- rock salt ZnO (Fm-3m): MACE-MPA-0 (machine-learned potential) formation energy from the elements -1.43 eV atom⁻¹; vs measured: ZnO (zincite, P63mc): formation enthalpy -1.805 eV/atom (298 K)
- Sc3GaAl2N6 (Amm2): PBEsol formation energy from the elements -1.45 eV atom⁻¹
- W8Ni3Co (Pm-3m): PBE formation energy from the elements 0.77 eV atom⁻¹
- GaFeCd2O5 (Cc): PBE+U formation energy from the elements -1.69 eV atom⁻¹
- Ge11Sn (P3m1): revPBE+SOC (remark: doubtful: it includes the strain energy of another functional's geometry) formation energy from the elements 0.04 eV atom⁻¹
- Sn4Ni9Gd (I4/mcm): PBE+U formation energy from the elements -0.25 eV atom⁻¹
- In2GeSnO7 (Cm): r²SCAN (remark: doubtful: it includes the strain energy of another functional's geometry) formation energy from the elements -1.80 eV atom⁻¹
- AlInGa2O6 (Cm): SevenNet-l3i5 (machine-learned potential) formation energy from the elements -1.98 eV atom⁻¹
- kalsilite (KAlSiO4) (P63): MS2 (remark: doubtful: it includes the strain energy of another functional's geometry) formation energy from the elements -2.93 eV atom⁻¹; vs measured: formation enthalpy -2114.5 kJ/mol, or -3.1308 eV/atom (kalsilite, 298 K)
- TiHfN2 (P-6m2): optB88-vdW (remark: doubtful: it includes the strain energy of another functional's geometry) formation energy from the elements -1.86 eV atom⁻¹
- GeSi5N8 (I-4): PBE+rVV10L formation energy from the elements -0.92 eV atom⁻¹
- In4Ag3Au (P3m1): PBEsol formation energy from the elements 0.01 eV atom⁻¹
- HfTa (R-3m): MACE-MPA-0 (machine-learned potential) formation energy from the elements 0.16 eV atom⁻¹
- Zn3CaTe4 (Amm2): WC (remark: doubtful: it includes the strain energy of another functional's geometry) formation energy from the elements -0.52 eV atom⁻¹
- FeSi-type CrSi: SCAN (remark: doubtful: it includes the strain energy of another functional's geometry) formation energy from the elements -0.26 eV atom⁻¹; vs measured: formation enthalpy -15 kcal/mol (298 K)
- Sc9Ni5Ge8 (Immm): PBE formation energy from the elements -0.77 eV atom⁻¹
- MoW3O12 (Pmm2): SCAN (remark: doubtful: it includes the strain energy of another functional's geometry) formation energy from the elements -2.23 eV atom⁻¹
- PdIn (R-3m): PBE formation energy from the elements -0.36 eV atom⁻¹; vs measured: PdIn (Pm-3m): formation enthalpy -122.8 kJ/mol (powder, 320 K, liquid-tin solution calorimetry)
- Zn3MgS2Te2 (P3m1): PBEsol (remark: doubtful: it includes the strain energy of another functional's geometry) formation energy from the elements -0.70 eV atom⁻¹
- CeY (R-3m): PBE formation energy from the elements 0.10 eV atom⁻¹
- TlReS4 (I41/amd): PBE formation energy from the elements -0.21 eV atom⁻¹
- RuNiCu (P3m1): PBE formation energy from the elements 0.17 eV atom⁻¹
- TiSnSr2O6 (Pmm2): PBE formation energy from the elements -2.66 eV atom⁻¹
- InAl4AsSb4 (R3m): PBE formation energy from the elements -0.18 eV atom⁻¹
- AlLaO3 (I4/mcm): LAK (remark: doubtful: it includes the strain energy of another functional's geometry) formation energy from the elements -3.66 eV atom⁻¹; vs measured: La2Al2O6 (R-3c): formation enthalpy -3588 kJ/mol, or -3.7185 eV/atom (298 K)
- Ni2InSb3O8 (Ama2): PBE+U formation energy from the elements -1.56 eV atom⁻¹
- ReSnW2S8 (P3m1): r2SCAN+D3(BJ) (remark: doubtful: it includes the strain energy of another functional's geometry) formation energy from the elements -0.58 eV atom⁻¹
- AlB3P4 (P-6m2): LDA formation energy from the elements 0.42 eV atom⁻¹
- InS (C2/m): rev-vdW-DF2 (remark: doubtful: it includes the strain energy of another functional's geometry) formation energy from the elements -0.61 eV atom⁻¹; vs measured: InS (Pnnm): formation enthalpy -138.1 kJ/mol (298.15 K)
- NbV3Se8 (C2/m): LDA (remark: doubtful: it includes the strain energy of another functional's geometry) formation energy from the elements -0.65 eV atom⁻¹
- L10 FeNi (P4/mmm): r²SCAN (remark: doubtful: it includes the strain energy of another functional's geometry) formation energy from the elements -0.09 eV atom⁻¹
- LiRuGa2 (Fm-3m): SevenNet-l3i5 (machine-learned potential) formation energy from the elements -0.36 eV atom⁻¹